According to r2SCAN, rhombohedral LuFe2O4 [R-3m, #166] has a length of lattice vector a of 3.419 Å and a lattice parameter c of 24.977 Å. Experiment gives it a = 3.44, c = 25.3 Å (rhombohedral layered, 300 K, hexagonal setting, diffraction).
According to r2SCANh, Bi2Ge3O9 [P63/m] has a calculated direct gap Eg^dir of 4.56 eV.
At the r2SCAN level, pyrite-type PtSb2 [Pa-3] shows a cell volume per atom of 22.9 Å^3/atom. As measured, it has a volume of 22.28 Å³/atom (diffraction).
According to r2SCAN0, Ruddlesden-Popper Sr2TiO4 [I4/mmm] (on the r2SCAN structure) has a calculated band gap of 4.57 eV. Experimentally, it has a band gap of 3.25 eV (powder, photoelectrochemical photocurrent spectrum).
At the vdW-DF2 level, CdI2-type CoBr2 shows a bulk modulus B0 of 22 GPa. When it is measured, the bulk modulus is 24.9 GPa.
According to HSE06, tetragonal HoPO4 [I41/amd, #141] has a length of lattice vector a of 6.882 Å and a lattice parameter c of 5.983 Å. In the lab, it shows a = 6.892, c = 6.034 Å (powder X-ray diffraction).
At the r2SCAN+D3 level, cubic Pd2MnSn [Fm-3m, #225] shows a total magnetic moment per atom of 1.09 μB per atom. Measurements on it find a saturation moment per atom of 1.06 μB (L21, spontaneous magnetisation at 4.2 or 5 K).
According to optB88-vdW, antifluorite K2O [Fm-3m] has a length of lattice vector a of 6.369 Å. When it is measured, a = 6.41 Å (C1).
According to LAK, hedenbergite (CaFeSi2O6) has an elastic tensor component C33 of 265 GPa, an elastic tensor component C44 of 66.5 GPa and an elastic tensor component C66 of 39.9 GPa.
At the revTPSS level, HgCl [I4/mmm] shows a formation energy per atom of -0.53 eV per atom. When HgCl (I4/mmm) is measured, the formation enthalpy is -265.2 kJ/mol for Hg2Cl2 (compiled standard thermodynamic table).
According to r2SCAN, alpha-Bi has a G_iso of 13.9 GPa, a Young's modulus (isotropic average) of 35.9 GPa, an isotropic Poisson's ratio of 0.292, an elastic tensor component C11 of 72.3 GPa, an elastic tensor component C12 of 24.0 GPa and an elastic tensor component C13 of 19.9 GPa. In the lab, Bi (R-3m) shows a shear modulus of 12 GPa (cast), a Young's modulus of 31.6 GPa (298 K), a Poisson's ratio of 0.33 (α-As type), a C11 of 62.3 GPa (trigonal, single crystal, 298 K), a C12 of 24.9 GPa (trigonal, single crystal, 298 K, adiabatic) and a C13 of 24.5 GPa (301 K).
At the LAK level, cubic FeV2O4 [Fd-3m, #227] shows a spin moment per Fe atom of 3.66 μ_B and a spin moment per V atom of 1.73 μ_B. Experimentally, it has an ordered moment of 0.85 μB (spinel, for V).
At the PBE0 level, orthorhombic LuNiSi3 [Cmmm, #65] shows a cell volume per atom of 15.6 Å^3/atom.
According to vdW-DF3-opt2, antiferroelectric KCN has a length of lattice vector a of 4.128 Å, a unit cell dimension b of 6.019 Å and a lattice parameter c of 5.279 Å. Measurements on KCN (Pmmn) find a = 4.187 Å (45 K, time-of-flight neutron powder diffraction, on the paper's own axes).
At the BLYP level, tetragonal ZnTa2O6 [P42/mnm, #136] (remark: of the electrons alone, at long wavelengths) shows an optical index n of 2.35 and a double refraction of 0.0836.
According to r2SCAN0, chalcocyanite (CuSO4) has a calculated direct gap Eg^dir of 5.55 eV.